{"formula": "Nowotny–Juza LiZnN", "xc": "PET-OMAD-S (machine-learned potential)", "G_VRH [GPa]": 92.34, "Young's modulus E in the Hill approximation [GPa]": 221.6, "C11 [GPa]": 285.3, "C12 [GPa]": 41.92, "C44 [GPa]": 76.69, "highest phonon frequency at q = 0 for the cell used in the calculation [cm-1]": 534.2}
{"formula": "GaAlN2", "sg": "R3m", "case": "+0.8% biaxial strain in the (0001) plane", "xc": "r²SCAN", "harmonic mean of the directional hole effective masses [m_e]": 0.569, "strain energy per atom [meV/atom]": 2.025, "average of the two in-plane principal stresses (tension taken as positive) [GPa]": 3.884}
{"formula": "KI", "sg": "Pm-3m", "xc": "GGA-PBEsol", "C44 [GPa]": 4.12, "ν_VRH": 0.288, "polycrystalline longitudinal sound velocity [km/s]": 2.587, "transverse sound velocity vt of the polycrystalline aggregate [km/s]": 1.412, "ΘD (elastic) [K]": 139.6, "experiment": "KI (Fm-3m): Poisson's ratio 0.282 (298 K, adiabatic, Hill average of single-crystal elastic constants, ultrasonic), longitudinal speed of sound 2.623 km/s; KI (NaCl structure, Fm-3m): transverse speed of sound 1.371 km/s (polycrystal, derived from elastic constants and density, VRH average); KI (rocksalt, Fm-3m): Debye temperature 132 K (calorimetric, low-temperature limit)"}
{"formula": "hcp Y", "sg": "P63/mmc", "case": "at 2 GPa", "xc": "LDA", "volume [Å3/atom]": 28.9, "experiment": "Y (P63/mmc) at ambient pressure: volume 33.79 Å³/atom (diffraction)"}
{"formula": "antifluorite Na2O", "xc": "r²SCAN", "electron effective mass [m_e]": 0.37}
{"formula": "TiMoVC2", "sg": "R3m", "xc": "r²SCAN", "300 K lattice-scattering resistivity in the basal plane [μΩ-cm]": 20.67, "c-axis electron-phonon resistivity at 300 K [μΩ-cm]": 19.48, "electron-phonon coupling constant λ": 0.345, "mean free path le of conduction electrons at 300 K [nm]": 7.383}
{"formula": "B3N2As", "sg": "I-4m2", "xc": "GGA-PBEsol", "volume [Å3/atom]": 8.1}
{"formula": "Nb2InC MAX phase", "sg": "P6_3/mmc", "xc": "GGA-PBEsol", "D_calc [g/cm3]": 8.381, "mean NN distance [Å]": 2.384, "unit-cell parameter a [Å]": 3.158, "unit cell dimension c [Å]": 14.34, "average distance from the Nb site to its 3 nearest neighbors [Å]": 2.174, "experiment": "density 8.3 g/cm³, a = 3.172, c = 14.37 Å (powder)"}
{"formula": "AlAs", "case": "under biaxial strain of -2.25% in the (001) plane", "xc": "GGA-PBEsol", "polycrystalline longitudinal sound velocity [km/s]": 5.900, "transverse sound velocity vt of the polycrystalline aggregate [km/s]": 3.231, "ΘD (elastic) [K]": 381.1, "experiment": "unstrained AlAs (F-43m): longitudinal speed of sound 5.7 km/s (approximate, derived from GaAs/AlAs superlattice line frequencies with elastic model, along growth axis, Raman folded acoustic phonons); unstrained AlAs (sphalerite, F-43m): Debye temperature 417 K"}
{"formula": "cubic SrF2", "sg": "Fm-3m", "xc": "LDA", "remark": "without LO-TO splitting", "highest Γ-point phonon frequency [cm-1]": 303, "experiment": "highest zone-centre phonon 383 cm⁻¹ (fluorite, 300 K)"}
{"formula": "Pb2SnSe2Te", "sg": "I4/mmm", "xc": "SCAN", "remark": "doubtful: it includes the strain energy of another functional's geometry", "formation enthalpy [eV per atom]": -0.46}
{"formula": "wurtzite MgTe", "sg": "P6_3mc", "xc": "SCAN", "volume [Å3/atom]": 33.7, "experiment": "volume 32.42 Å³/atom (diffraction)"}
{"formula": "ScAlN2", "sg": "P-4m2", "xc": "LDA", "harmonic mean of the directional hole effective masses [m_e]": 1.770}
{"formula": "YNiSb", "sg": "F-43m", "xc": "GGA-PBEsol", "remark": "without LO-TO splitting", "highest Γ-point phonon frequency [cm-1]": 202}
{"formula": "AlBP2", "sg": "P3m1", "case": "-1% biaxial strain in the (11-20) plane", "xc": "GGA-PBE", "harmonic mean of the directional hole effective masses [m_e]": 0.418, "strain energy per atom [meV/atom]": 2.757, "average of the two in-plane principal stresses (tension taken as positive) [GPa]": -2.724}
{"formula": "Ba2CuO2Cl", "sg": "R-3m", "case": "+1.5% uniaxial deformation along [0001]", "xc": "GGA-PBEsol", "remark": "doubtful", "unit-cell parameter a [Å]": 4.213, "experiment": "unstrained Ba2CuO2Cl (R-3m): a = 4.264, c = 28.57 Å (X-ray diffraction)"}
{"formula": "TiRuAgGa", "sg": "I-4m2", "xc": "GGA-PBEsol", "ρ0λ averaged over transport directions [10⁻¹⁶ Ω m²]": 11.22, "ab-plane ρ × λ [10⁻¹⁶ Ω m²]": 9.678, "ρλ along the c-axis [10⁻¹⁶ Ω m²]": 16.45, "ν_VRH": 0.409}
{"formula": "cubic ZnS", "case": "at 6 GPa", "xc": "GGA-PBEsol", "electron effective mass [m_e]": 0.18, "experiment": "ZnS (zincblende, F-43m) at ambient pressure: electron mass 0.34 m_e (average mass at zone centre)"}
{"formula": "CdSO4", "sg": "I-4", "xc": "HSE06@PBE", "computed band-gap energy [eV]": 5.47}
{"formula": "Al3PAs2", "sg": "I-4m2", "xc": "GGA-PBE", "harmonic mean of the directional hole effective masses [m_e]": 0.275}
{"formula": "Ta3Ru2Al", "sg": "P4/mmm", "xc": "GGA-PBEsol", "room-temperature resistivity [μΩ-cm]": 46.9}
{"formula": "rock-salt ScN", "sg": "Fm-3m", "xc": "r²SCAN", "formation enthalpy [eV per atom]": -2.20, "experiment": "formation enthalpy -75 kcal/mol (298 K)"}
{"formula": "ZrWTi2Si4", "sg": "I-4m2", "xc": "GGA-PBEsol", "minimum optical phonon frequency ω_min at the Γ point (imaginary modes negative) [cm-1]": 54.59}
{"formula": "ordered Na0.5Li0.5Cl", "sg": "P4/mmm", "xc": "r²SCAN", "computed band-gap energy [eV]": 6.51}